{"compound": "In2Te5", "space_group": "I4/m", "experimental value": "In2Te5 (C2/c): volume = 35.19 Å³/atom (diffraction)", "method": "PET-OMat-S (machine-learned potential)", "volume [Å³ per atom]": 37}
{"compound": "boron monophosphide", "system": "Ge_B in a sheet, 1 in 16", "method": "optB86b-vdW", "largest spin moment on one atom [μB]": 0.097}
{"compound": "ClMg2P", "space_group": "P-6m2", "method": "LDA", "remark": "doubtful: it includes the strain energy of another functional's geometry", "formation energy [eV per atom]": -1.0}
{"compound": "MnP-type palladium monosilicide", "space_group": "Pnma", "system": "Pd_i⁰, 32-atom cell", "method": "PBE", "density of states within about 0.4 eV of the Fermi level [states/eV per atom]": 0.271}
{"compound": "BiIO2Sr(100) surface", "space_group": "Cmcm", "system": "5.9 Å film", "method": "MACE-MPA-0 (machine-learned potential)", "surface energy [J/m²]": 0.6}
{"compound": "S3Sb4Se3", "system": "two-dimensional structure", "method": "HSE06@PBE", "calculated band gap [eV]": 1.5}
{"compound": "CsH2Rb", "space_group": "P4/mmm", "method": "PBEsol", "volume [Å³ per atom]": 29}
{"compound": "CCa3O", "space_group": "Pm-3m", "method": "LDA", "shear modulus (Hill average) [GPa]": 57.94, "Young's modulus (Hill average) [GPa]": 139.7, "elastic constant C11 [GPa]": 198.4, "elastic constant C12 [GPa]": 19.38, "elastic constant C44 [GPa]": 42.99, "Poisson's ratio (Hill average)": 0.205}
{"compound": "beta-zirconium chloronitride", "system": "two-dimensional structure, 2 layers", "experimental value": "bulk ZrNCl (R-3m): smallest direct gap = 3.4 eV (at an unstated temperature, by optical absorption)", "method": "HSE06", "calculated smallest direct gap [eV]": 3.210}
{"compound": "Cd3S3Se2Zn2(11-20) surface", "space_group": "R3m", "system": "4.0 Å film", "method": "AM05", "remark": "doubtful: it includes the strain energy of another functional's geometry", "surface energy [J/m²]": 0.3}
{"compound": "Se4SnTi", "space_group": "P2/m", "system": "two-dimensional structure, 1 layer", "method": "PBEsol", "density of states within about 0.2 eV of the Fermi level [states/eV per atom]": 0.209}
{"compound": "AlC2Fe6In", "space_group": "Fm-3m", "method": "r2SCAN", "remark": "doubtful", "shear modulus (Hill average) [GPa]": 88.38, "Young's modulus (Hill average) [GPa]": 225.7, "Poisson's ratio (Hill average)": 0.277, "longitudinal speed of sound in a polycrystal [km/s]": 6.269, "transverse speed of sound in a polycrystal [km/s]": 3.483, "elastic Debye temperature [K]": 512.9}
{"compound": "IrRu", "space_group": "Pmmn", "method": "MACE-MPA-0 (machine-learned potential)", "formation energy [eV per atom]": 0.0}
{"compound": "disodium peroxide", "space_group": "P31m", "system": "P_O (site 1 of 2), 1 in 18", "method": "r2SCAN", "net spin moment of the cell [μB]": 1, "largest spin moment on one atom [μB]": 0.280}
{"compound": "cubic SrF2", "space_group": "Fm-3m", "system": "(111) surface, 10.1 Å film", "method": "PBE", "mean distance to the nearest neighbour [Å]": 2.522, "distance between the film's outermost nuclei [Å]": 8.406, "shortest distance between two atoms [Å]": 2.518}
{"compound": "AgCl4Li2Na", "space_group": "R3m", "method": "PBEsol", "volume [Å³ per atom]": 19}
{"compound": "Zr2CS MAX phase", "space_group": "P63/mmc", "system": "(11-20) surface, 8.5 Å film", "method": "PBEsol", "work function [eV]": 3.2}
{"compound": "zirconium titanate(100) surface", "space_group": "I-4m2", "system": "7.8 Å film", "method": "PBE", "ionization energy [eV]": 6.8}
{"compound": "Mo2STe3", "space_group": "P3m1", "system": "V_S⁰, 24-atom cell", "method": "PBEsol0", "remark": "doubtful", "net spin moment of the cell [μB]": 0.500, "largest spin moment on one atom [μB]": 0.243}
{"compound": "Al3Ga2InN4P2", "space_group": "Cm", "method": "PBEsol", "volume [Å³ per atom]": 14}
{"compound": "α-quartz silicon(IV) oxide", "experimental value": "band gap = 8.9 eV (hexagonal, direct)", "method": "PBE+D3(BJ)", "calculated widest gap near the Fermi level [eV]": 5.826, "calculated gap between filled and empty levels [eV]": 5.826}
{"compound": "GeN8Si5", "space_group": "Pm", "system": "C_N (site 7 of 8), 6.25% C", "method": "PBE", "net spin moment of the cell [μB]": 1, "largest spin moment on one atom [μB]": 0.759}
{"compound": "zinc(II) sulfide", "space_group": "I-4m2", "system": "V_S⁰, under -1% of biaxial strain in the (001) plane, 32-atom cell", "method": "PBEsol", "mean outward shift of the defect site's first shell of neighbours [Å]": -0.349, "largest shift of a host atom [Å]": 0.350}
{"compound": "Sm3InN", "space_group": "Pm-3m", "method": "PET-OMat-S (machine-learned potential)", "formation energy [eV per atom]": -1.0}